{"formula": "lonsdaleite Ge", "case": "strained +2.4% in shear between [11-20] and [0001]", "xc": "PBEsol", "remark": "without LO-TO splitting", "highest optical phonon frequency at Γ [cm-1]": 289, "measured": "unstrained Ge (4-layer polytype, P63/mmc): highest zone-centre phonon = 299 cm⁻¹ (powder, Raman)"}
{"formula": "trigonal SrMg₂As₂", "sg": "No. 164", "xc": "GW (G₀W₀@PBE)", "calculated smallest valence-to-conduction band gap at the same k-point [eV]": 2.146}
{"formula": "orthorhombic TiSiO₄", "sg": "No. 65", "xc": "PBEsol", "remark": "doubtful", "static dielectric constant ε0": 102.4, "measured": "Ti0.5Si0.5O2 (alloy): static permittivity = 23 (sol-gel film calcined at 600 C, 0.5 kHz to 13 MHz, approximate)"}
{"formula": "rhombohedral CsLaNF", "sg": "No. 160", "xc": "PBE+D3(BJ)", "V/N [Å3/atom]": 22.6}
{"formula": "orthorhombic AuLaSSe", "sg": "No. 38", "case": "pressurized to 1 GPa", "xc": "PBEsol", "calculated energy band gap [eV]": 0.00}
{"formula": "orthorhombic PbZnSSe", "sg": "No. 25", "xc": "PET-OMat-S (machine-learned potential)", "frequency of the lowest Γ-point optical mode (negative values denote imaginary frequencies) [cm-1]": 49.46}
{"formula": "hexagonal K₆MgTe₄", "sg": "No. 186", "xc": "PBE+D3(BJ)", "calculated energy band gap [eV]": 1.92}
{"formula": "monoclinic SnPtS₄", "sg": "No. 12", "xc": "r2SCAN", "hole eff. mass (directional harmonic avg.) [m0]": 0.535}
{"formula": "orthorhombic ScGeSbTe₄", "sg": "No. 67", "case": "biaxial ε∥ = -0.8%, (001) plane", "xc": "PBE", "V/N [Å3/atom]": 30.4}
{"formula": "tetragonal Ba₂BiTaO₆", "sg": "No. 123", "case": "pressurized to 16 GPa", "xc": "LDA", "V/N [Å3/atom]": 14.0}
{"formula": "Ag3CuAl8", "sg": "C222", "case": "-0.8% biaxial strain in the (001) plane", "xc": "PBE", "calculated energy band gap [eV]": 0.00}
{"formula": "CdZnPBr", "sg": "Cm", "xc": "PBE", "E_f [eV per atom]": -0.34}
{"formula": "inverse Heusler Mn2CoAl", "sg": "F-43m", "xc": "PBEsol", "remark": "doubtful", "V/N [Å3/atom]": 11.2}
{"formula": "AsF5", "sg": "I4/m", "xc": "PBE0@PBE", "calculated smallest valence-to-conduction band gap at the same k-point [eV]": 6.940}
{"formula": "Nb3V3C4", "sg": "P4mm", "case": "at 2.5 GPa", "xc": "AM05", "DOS near EF (about ±0.2 eV) [states/eV per atom]": 0.800, "spin polarization near EF [%]": -10.39, "maximum spin magnetic moment on a single atom [Bohr magnetons]": 0.459}
{"formula": "orthorhombic RbPtCrF₇", "sg": "No. 63", "xc": "PBE+U", "E_f [eV per atom]": -2.34}
{"formula": "trigonal LuYO₃", "sg": "No. 156", "xc": "LDA", "hole eff. mass (directional harmonic avg.) [m0]": 0.798, "shear modulus (VRH average) [GPa]": 57.89, "aggregate Young's modulus Y (VRH) [GPa]": 156.2, "stiffness matrix element C11 [GPa]": 293.0, "stiffness matrix element C12 [GPa]": 173.7}
{"formula": "TaWCo", "sg": "P3m1", "case": "on the lattice of TaWMo", "xc": "PBE", "mean nearest-neighbor separation [Å]": 2.661, "mean bond length between the Co site and its 12 nearest neighbours [Å]": 2.856}
{"formula": "tetragonal HfZrN₂", "sg": "No. 123", "case": "in the unit cell of HfTiN₂", "xc": "PET-OMat-S (machine-learned potential)", "frequency of the lowest Γ-point optical mode (negative values denote imaginary frequencies) [cm-1]": 183.6}
{"formula": "trigonal TeSe", "sg": "No. 154", "case": "biaxial ε∥ = +1.6%, (0001) plane", "xc": "PBE+D3(BJ)", "remark": "without LO-TO splitting", "highest optical phonon frequency at Γ [cm-1]": 174}
{"formula": "VCr2O6", "sg": "Cmmm", "xc": "PET-OMat-S (machine-learned potential)", "remark": "without LO-TO splitting", "highest optical phonon frequency at Γ [cm-1]": 719}
{"formula": "trigonal YGa₂N₃", "sg": "No. 156", "xc": "PBEsol", "electron band mass [m0]": 0.15}
{"formula": "rhombohedral CdZnSe₂", "sg": "No. 160", "xc": "PBEsol", "a-axis lattice constant [Å]": 4.134, "lattice parameter c [Å]": 20.45, "mass density [g/cm^3]": 5.524, "mean nearest-neighbor separation [Å]": 2.491, "shortest Cd nearest-neighbor distance [Å]": 2.598}
{"formula": "rhombohedral MgCdScGa₃O₈", "sg": "No. 160", "xc": "PBEsol", "remark": "doubtful", "hole eff. mass (directional harmonic avg.) [m0]": 1.549}
{"formula": "hexagonal HgZnS₂", "sg": "No. 186", "case": "strained +2.25% in shear between [1-100] and [0001]", "xc": "r2SCAN", "mean nearest-neighbor separation [Å]": 2.386, "minimum distance from Hg to its nearest neighbors [Å]": 2.524, "longest Hg–neighbour distance in the first coordination sphere [Å]": 2.536}
{"formula": "tetragonal Zn₂TeSe", "sg": "No. 115", "case": "biaxial ε∥ = +0.5%, (100) plane", "xc": "PET-MAD-S 1.6 (machine-learned potential)", "V/N [Å3/atom]": 25.7}
{"formula": "Ti₃AlC₂ MAX phase", "xc": "PET-OMAD-S (machine-learned potential)", "V/N [Å3/atom]": 12.4}
{"formula": "ScAlO3", "sg": "Pm-3m", "xc": "PBEsol", "E_f [eV per atom]": -3.14}
{"formula": "w-BN", "sg": "No. 186", "case": "biaxial ε∥ = +1%, (10-10) plane", "xc": "GFN1-xTB (tight binding)", "frequency of the lowest Γ-point optical mode (negative values denote imaginary frequencies) [cm-1]": 454.1}
{"formula": "Sr2RuNbO6", "sg": "P4/mmm", "case": "+3% biaxial strain in the (001) plane", "xc": "PBE", "magnetic moment [μB per atom]": 0.13}
{"formula": "trigonal La₂Y₂Lu₂O₉", "sg": "No. 156", "case": "-2.4% [0001] uniaxial strain", "xc": "PBE", "strain energy [meV/atom]": 2.881, "σ (uniaxial, tension positive) [GPa]": -2.621}
{"formula": "Bi2TeSe", "sg": "P3m1", "case": "-3% uniaxial strain along [1-100]", "xc": "PBE+D3(BJ)", "strain energy [meV/atom]": 4.531, "σ (uniaxial, tension positive) [GPa]": -1.531}